Calculated properties

crystal & space group & case & method & remark & result & expt. \\
\hline
monoclinic Al4In2AsPSb4 & Cm & - & PBEsol & - & enthalpy of formation -0.1 eV/atom & - \\
orthorhombic Zn2Cd2MgTe5 & Imm2 & - & PBEsol & doubtful & static relative permittivity 11 & - \\
trigonal SnPb2STe2 & P3m1 & at p = 1.5 GPa & PBEsol & without LO-TO splitting & ω_max(Γ) 183 cm^-1 & - \\
tetragonal ZnNaRb2F6 & I4/mmm & cell parameters taken from K2NaZnF6 & HSE06 & doubtful: the average over energy may be far from the value at the Fermi level itself, and can even change the other way & density of electronic states g(E) within roughly 0.2 eV on either side of the Fermi level 0.609 states/eV per atom & - \\
hexagonal AgSrAs & P6_3/mmc & - & PET-OMAD-S (machine-learned potential) & without LO-TO splitting & ω_max(Γ) 185 cm^-1 & - \\
tetragonal AgInTe2 (silver indium telluride) & I-42m & biaxially strained by -1% in the (110) plane & vdW-DF2 & - & volume per atom 39 Å³ per atom & unstrained AgInTe2 (I-42d): volume = 33.02 Å³/atom (diffraction) \\
orthorhombic Ca4SeS2Te & Pmmm & - & HSE06 & - & enthalpy of formation -2.1 eV/atom & - \\
SnPS3 & R-3 & - & rVV10 & - & volume per atom 25 Å³ per atom & SnPS3 (P21/c): volume = 22.66 Å³/atom (diffraction) \\
rhombohedral Ga4BP4Sb & R3m & at p = 9 GPa & LDA & - & density of electronic states g(E) within roughly 0.2 eV on either side of the Fermi level 0.113 states/eV per atom & - \\
monoclinic Ru2Ta2CN & Pm & - & r2SCAN & - & density of electronic states g(E) within roughly 0.2 eV on either side of the Fermi level 0.493 states/eV per atom; ħω_p (directional average) 3.130 eV; ⟨ρλ⟩ (orientational average) 16.35 10⁻¹⁶ Ω m² & - \\
rhombohedral HfCu2Br6 & R-3 & - & r2SCAN & - & enthalpy of formation -1.1 eV/atom & - \\
orthorhombic Al5InP6 & C222 & - & PBEsol & - & polycrystalline P-wave velocity 7.032 km/s; transverse wave speed cT in a polycrystalline solid 3.886 km/s; Debye characteristic temperature from elastic data 465.9 K & - \\
orthorhombic PdSrH4 & Immm & +4.5% shear deformation between [001] and [100] & PBEsol & - & lowest zone-centre optic mode frequency (negative when imaginary) 108.5 cm^-1; mean clamped-ion dielectric constant 5.869; directionally averaged long-wavelength refractive index 2.423 & - \\
SrCaO2 & P4/mmm & at 6 GPa & rigid-ion Morse (force field) & without LO-TO splitting & ω_max(Γ) 537 cm^-1 & - \\
tetragonal AlTaN & P4/nmm & - & PBEsol & - & density of electronic states g(E) within roughly 0.2 eV on either side of the Fermi level 0.369 states/eV per atom; Voigt–Reuss–Hill shear modulus 65.25 GPa; aggregate Young's modulus Y (VRH) 171.8 GPa; C11 446.7 GPa; C12 129.4 GPa; C13 98.70 GPa & - \\
tetragonal Th4N4Br3Cl & I4mm & - & LAK & doubtful: it includes the strain energy of another functional's geometry & energy relative to the composition-weighted average of ThNCl and ThNBr in their P4/nmm forms 8.765 meV per atom & - \\
tetragonal Ga4Al2Ca & I4/mmm & - & r2SCAN+SOC & - & volume per atom 19 Å³ per atom & - \\
γ′-AlPt3 & - & biaxially strained by +0.8% in the (110) plane & CHGNet 0.3.0 (machine-learned potential) & without LO-TO splitting & ω_max(Γ) 219 cm^-1 & - \\
orthorhombic Al2CoY & Cmcm & - & WC & - & density of electronic states g(E) within roughly 0.2 eV on either side of the Fermi level 0.786 states/eV per atom & - \\
hexagonal Ru2Si & P-62m & - & r2SCAN & - & volume per atom 13 Å³ per atom & - \\
tetragonal GaNiV & I4mm & - & r2SCAN & - & density of electronic states g(E) within roughly 0.2 eV on either side of the Fermi level 0.659 states/eV per atom; average electron speed at the Fermi level 2.883 10⁵ m/s; ħω_p (directional average) 3.953 eV; intraband plasma energy for polarisation parallel to the basal plane 3.848 eV; Drude plasma energy ħω_p along the c axis 4.155 eV; ⟨ρλ⟩ (orientational average) 11.96 10⁻¹⁶ Ω m² & - \\
half-Heusler GaPtTa & - & - & r2SCAN & - & volume per atom 18 Å³ per atom & - \\
trigonal Cr2TaSiC4 & P3m1 & at p = 4.5 GPa & v2-sregTM & - & magnetization M 0.4 μB/atom & - \\
orthorhombic Cr3Nb & Immm & cell parameters taken from VCr3 & PBEsol & - & calculated band gap 0.0 eV & - \\
tetragonal MgBa2S2I2 & I4/mmm & - & r2SCAN & - & static relative permittivity 12 & - \\
SiGe4C & P3m1 & - & HSE06 & - & bulk modulus B0 93 GPa & - \\
211 MAX phase vanadium aluminum carbide & - & - & r2SCAN+D3(BJ)-ATM & - & density of electronic states g(E) within roughly 0.2 eV on either side of the Fermi level 0.536 states/eV per atom & - \\
Pb2SnCl6 & R-3m & - & rVV10 & - & bulk modulus B0 21 GPa & - \\
tetragonal Mo4W2TaNb & P4/mmm & - & HISS & - & density of electronic states g(E) within roughly 0.2 eV on either side of the Fermi level 0.332 states/eV per atom & - \\
rhombohedral Ca4N2HI & R-3m & - & PBEsol & - & enthalpy of formation -1.1 eV/atom & - \\
rhombohedral AlGa2In2As5 & R3m & - & PET-MAD-S 1.6 (machine-learned potential) & - & volume per atom 25 Å³ per atom & - \\
Pt3S2Se2Te2 & P3m1 & - & rVV10 & without LO-TO splitting & ω_max(Γ) 267 cm^-1 & - \\